Benchmark for MgYCu (P-62m)

Lattice constant c. Calculations give 3.968 Å with r2SCAN. Experiment gives 3.995 Å.

Lattice constant a. Calculations give 7.469 Å with r2SCAN. In the lab it is 7.445 Å.